{"compound": "W2MoReS8", "space_group": "Imm2, No. 44", "system": "-2.4% strain applied along the [100] axis", "method": "PBE+D3(BJ)", "distance from W to its farthest first-shell neighbor [Å]": 2.416, "strain averaged over the two transverse directions [%]": 0.514}
{"compound": "ordered Ga0.2Al0.8P0.2As0.8", "space_group": "R3m, No. 160", "system": "+2% (0001) biaxial strain", "method": "GFN1-xTB (tight binding)", "volume per atom [Å³ per atom]": 22.6}
{"compound": "ordered In0.5Al0.5P0.5As0.5", "space_group": "Pmm2, No. 25", "method": "GW (G0W0@PBEsol)", "theoretical band gap Eg [eV]": 1.48}
{"compound": "α-silicon nitride", "system": "+1.6% (10-10) biaxial strain", "method": "PBE", "volume per atom [Å³ per atom]": 10.9, "lab value": "unstrained Si3N4 (P31c): volume = 10.49 Å³/atom (diffraction)"}
{"compound": "tetragonal La4310", "system": "+1% strain applied along the [001] axis", "method": "PBEsol", "strain averaged over the two transverse directions [%]": -0.311}
{"compound": "demicheleite-(Cl) (bismuth sulfochloride)", "system": "+1% (001) biaxial strain", "method": "LDA", "theoretical band gap Eg [eV]": 1.67, "lab value": "unstrained BiSCl (Pnma): band gap = 1.89 eV (experimental value quoted from Springer Materials)"}
{"compound": "ordered InSe0.75S0.25", "space_group": "P3m1, No. 156", "method": "r2SCAN+D3(BJ)", "volume per atom [Å³ per atom]": 28.8}
{"compound": "ordered MoS0.5Se1.5", "space_group": "P-3m1, No. 164", "method": "PBE+D3(BJ)", "theoretical lowest direct bandgap [eV]": 0.847}
{"compound": "TiWSn4", "space_group": "Fdd2, No. 43", "method": "PBEsol", "distance from W to its farthest first-shell neighbor [Å]": 2.903}
{"compound": "AlNbC2", "space_group": "P3m1, No. 156", "method": "PBE", "near-Fermi-level density of states (DOS, window half-width ≈ 0.2 eV) [states/eV per atom]": 0.154}
{"compound": "K2PbCuI6", "space_group": "Fm-3m, No. 225", "method": "revPBE", "volume per atom [Å³ per atom]": 44.4}
{"compound": "NaNi4Sb12", "space_group": "Im-3", "method": "PET-OMat-S (machine-learned potential)", "lowest optical phonon frequency at Γ (imaginary shown as negative) [cm⁻¹]": 47.77}
{"compound": "Pb2SSe", "space_group": "R-3m", "system": "at 4.5 GPa", "method": "LDA", "volume per atom [Å³ per atom]": 24.7}
{"compound": "Sr3AlAs3", "space_group": "Cmce, No. 64", "system": "-1.5% strain applied along the [100] axis", "method": "PBE", "harmonic mean of the directional hole effective masses [m_e]": 0.471, "energy relative to the unstrained structure [meV atom⁻¹]": 1.417, "longitudinal stress in uniaxial tension (+) or compression (−) [GPa]": -1.015}
{"compound": "ScTaC2", "space_group": "R-3m, No. 166", "method": "r2SCAN", "formation energy from the elements [eV atom⁻¹]": -0.89}
{"compound": "ordered AlP0.5As0.5", "space_group": "R3m, No. 160", "system": "+2% (0001) biaxial strain", "method": "GFN1-xTB (tight binding)", "energy relative to the unstrained structure [meV atom⁻¹]": 7.372, "average in-plane stress (tensile positive) [GPa]": 2.657}
{"compound": "HfTiC", "space_group": "R3m, No. 160", "system": "under biaxial strain of +1.5% in the (10-10) plane, other dimensions fixed", "method": "PBEsol", "theoretical band gap Eg [eV]": 0.00}
{"compound": "Zr3CN2", "space_group": "Immm, No. 71", "system": "+2% strain applied along the [001] axis", "method": "revTPSS", "near-Fermi-level density of states (DOS, window half-width ≈ 0.2 eV) [states/eV per atom]": 0.281}
{"compound": "copper indium oxide", "space_group": "P4mm, No. 99", "system": "at 12 gigapascals", "method": "PBE", "near-Fermi-level density of states (DOS, window half-width ≈ 0.2 eV) [states/eV per atom]": 0.262, "average electron speed at the Fermi level [10⁵ m/s]": 6.114}
{"compound": "MnCrGe2", "space_group": "Fm-3m, No. 225", "method": "PBE", "near-Fermi-level density of states (DOS, window half-width ≈ 0.2 eV) [states/eV per atom]": 0.445, "average electron speed at the Fermi level [10⁵ m/s]": 4.260, "spin polarization near the Fermi level [%]": -37.93, "largest local magnetic moment (spin contribution) [Bohr magnetons]": 2.257}
{"compound": "SnW2S3Se3", "system": "2D form", "method": "r2SCAN", "remark": "doubtful", "workfunction [eV]": 5.71}
{"compound": "Sn2SSe", "space_group": "R-3m", "method": "optB88-vdW", "volume per atom [Å³ per atom]": 27.0}
{"compound": "scandium niobate", "space_group": "Cmmm, No. 65", "method": "SevenNet-0 (machine-learned potential)", "lowest optical phonon frequency at Γ (imaginary shown as negative) [cm⁻¹]": -88.99}
{"compound": "PtCoSi4", "space_group": "R-3m", "method": "SCAN", "theoretical band gap Eg [eV]": 0.00}